First-principles data

[r2SCAN meta-GGA] BrCa2N2 [C2/c]: cell volume per atom = 18.0 A^3/atom
[r²SCAN+rVV10] C8H18N2O4 [C2/m]: ΔE_hull = 95 meV/atom, cohesive energy = 4.34 eV atom⁻¹, density ρ = 1.36 g/cc
[r²SCAN+rVV10] Sr3GeS4 [Pmm2]: C11 = 95.1 GPa, C12 = 14.3 GPa, C13 = 46.0 GPa, C22 = 113 GPa, C23 = 18.6 GPa, C33 = 92.0 GPa
[r²SCAN+SOC] As2GaK2Li [Cmce]: valence-band spin splitting Δv = 0.00 meV, VB spin-splitting coefficient α = 0.00 eV Å, conduction band spin-splitting energy = 0.00 meV, CB spin-splitting coefficient α = 0.00 eV Å
[r²SCAN+rVV10] C3H7ClN6 [C2/m]: cell volume per atom = 9.5 A^3/atom; vs expt.: volume = 9.81 Å³/atom (diffraction)
[r²SCAN+rVV10] CdCl4Ga [P-1]: electron effective mass = 0.76 m_e
[r2SCAN meta-GGA] tetragonal BMo: ratio of absorption cross-section to particle volume for a small sphere suspended in water at wavelengths of 400 to 700 nm = 15 μm²/μm³, ratio of absorption cross-section to particle volume for a small sphere suspended in water at wavelengths of 700 to 1350 nm = 3.6 μm²/μm³
[r2SCAN meta-GGA] Ti2S3 [R-3c]: Ti–S nearest-neighbor distance = 2.44 angstrom
[r²SCAN+rVV10] C14H18Cl2CrN2 [P-1]: ⟨V_Bader⟩(N) = 12.2 Å³, ⟨V_Bader⟩(H) = 6.5 Å³, ⟨V_Bader⟩(Cr) = 12.6 Å³, ⟨V_Bader⟩(C) = 9.6 Å³, ⟨V_Bader⟩(Cl) = 34.6 Å³
[r²SCAN+rVV10] C10H14B2CdCl4N2O4 [P-1]: Cl 3p electron count per atom (filled states) = 5.7, Cl 3p-band center vs. VBM (occupied states) = -0.96 eV
[r2SCAN meta-GGA] Bi2In3Mg8 [Cmmm]: real part of the relative permittivity at 633 nm = 0.28, ε″(633 nm) = 29
[r²SCAN shifted to the HSE06 gap] F15Se16Y16 [Pm]: index of refraction for b-polarized light (589 nm) = 2.25, refractive index at 589 nm nearly normal to the ab plane = 2.31, principal refractive index at 589 nm (9° from a) = 2.43